DFT results

Crystal; Symmetry; Case; measured; Method; Remark; Result
ZnMoO4; P2/c; Cu substituting for Zn, 1 in 4; ZnMoO4 (P2/c): optical gap 3.17 eV (at an unstated temperature, by optical absorption, on a powder of microcrystals); PBEsol+U; doubtful; calculated widest gap near the Fermi level 1.522 eV
(110)-oriented Al2Ca3Ge4 surface; C2/m, #12; 11.5 Å film; -; PBEsol; -; work function 3.41 eV
SnCoTi4; P4/mcc, #124; -; -; PBEsol; -; calculated band gap 0.00 eV
Cd6S4SeTe; P1, #1; Al_Cd (next to 2 S, 1 Se and 1 Te), 1 in 12; -; r2SCAN; -; "lattice constant a 4.263 Å; lattice constant b 7.349 Å; lattice constant c 11.25 Å; mean distance from the doped site to its 4 nearest neighbours 2.431 Å; change in volume per atom -0.547 %"
Sn2GeTe3Se; Cm, #8; -; -; PET-OMAD-S (machine-learned potential); -; volume 28.9 Å³ per atom
Mn6CN2; P-31m, #162; -; -; HSE06; doubtful: it includes the strain energy of another functional's geometry; formation energy 0.33 eV per atom
(10-10)-oriented AlAu4Mg2Sr surface; R-3m, #166; 5.2 Å film; -; r2SCAN; -; work function 3.59 eV
(010)-oriented Mn2ScYCSi2 surface; Cm, #8; 5.5 Å film; -; PBEsol; -; work function 3.94 eV
Sn3SiGe2N8; Cm, #8; -; -; PBEsol; -; volume 11.3 Å³ per atom
(010)-oriented WTiO5 surface; Cm, #8; 3.8 Å film; -; PBEsol; -; electron affinity 4.26 eV
cesium nickel tribromide (CsNiBr3); P63/mmc, #194; (11-20) face, 7.4 Å film; -; r²SCAN+rVV10; doubtful: it includes the strain energy of another functional's geometry; surface energy 0.24 J/m²
CoNi6Sb; P4/mmm; neutral Ni vacancy (next to 8 Ni and 4 Sb), 32-atom cell, from the pure elements; -; rMS-RPBEl; doubtful: it includes the strain energy of another functional's geometry; formation energy 0.39 eV
NiRu4Zr5; P4/mmm, #123; -; -; HISS; -; density of states within about 0.2 eV of the Fermi level 0.469 states/eV per atom
Ta2Nb3V2C7; R3m, #160; Ge_C (site 6 of 7), 14.3% Ge; -; PBEsol; -; density of states within about 0.4 eV of the Fermi level 0.458 states/eV per atom
(001)-oriented AgCa2N surface; Cmcm, #63; 14.6 Å film; -; MS0; doubtful; work function 2.83 eV
MgAlNO; Pca21; -; -; HSE06; -; "lattice constant a 5.523 Å; lattice constant b 6.352 Å; lattice constant c 5.057 Å"
Ba3Hg10In; C2/m; neutral In-on-Hg antisite (11-fold site), 28-atom cell; -; HSE12s; -; density of states within about 0.4 eV of the Fermi level 0.422 states/eV per atom
Pb4AsI5; C2/m; (100) surface, 9.6 Å film; -; TASK; -; ionization energy 5.08 eV
Ni3PdPtFe3; P4mm, #99; Co_Pd, 1 in 4; -; PBEsol+DMFT; -; "largest lasting moment of a d shell in the paramagnet 2.561 μB; largest instantaneous moment of a d shell 2.783 μB"
Mg2Sc3Cu; P4/mmm; (110) surface, 9.2 Å film; -; r2SCAN; -; density of states within about 0.2 eV of the Fermi level 1.045 states/eV per atom
CoPd9Cu2; P4/mmm; neutral Pd-on-Cu antisite, 48-atom cell; -; PBEsol; not the ground state; "density of states within about 0.4 eV of the Fermi level 1.224 states/eV per atom; spin polarisation near the Fermi level -26.39 %; largest spin moment on one atom 2.110 μB"
(10-10)-oriented Pt2Sc3 surface; P-3m1, #164; 15.7 Å film; -; SCAN+rVV10; doubtful: it includes the strain energy of another functional's geometry; surface energy 2.06 J/m²
AgAlO2; Pna21; Ir substituting for Ag, 1 in 8; -; AM05; doubtful: it includes the strain energy of another functional's geometry; substitution energy 2.81 eV
MnCu4In; P63mc; -; -; r2SCAN; -; magnetic moment 0.73 μB per atom
NbW5Mo4; P4/mmm; -; -; PBEsol; -; volume 15.7 Å³ per atom
MnY2Se3S; R-3m, #166; -; -; PET-OMat-S (machine-learned potential); -; "transverse speed of sound in a polycrystal 2.047 km/s; elastic Debye temperature 228.6 K"
1T-PtS2; P-3m1; Bi substituting for S, 1 in 18; -; r²SCAN+D3(BJ); -; calculated gap between filled and empty levels 0.000 eV
ordered Mg0.125Zn0.875O; I-4m2, #119; Ga_Zn (site 2 of 2), 1 in 14; -; PBEsol; -; "reflectance at 589 nm 6.919 %; refractive index at 589 nm 1.713; extinction coefficient at 589 nm 0.032; refractive index at 193 nm 2.041; extinction coefficient at 193 nm 0.580"
BiCd2Ag3O6; C2/m, #12; -; -; PBEsol; -; bulk modulus 101 GPa
Sb2AsTe2; C2/m; -; -; rev-vdW-DF2; -; formation energy -0.04 eV per atom
ZrS3; P21/m; In substituting for Zr, 1 in 8; -; rVV10; -; substitution energy 4.94 eV
ordered Sr0.375Ca0.625; Cmmm, #65; Hf_Ca (site 2 of 3), 1 in 20; -; r²SCAN+SOC; -; density of states within about 0.4 eV of the Fermi level 1.216 states/eV per atom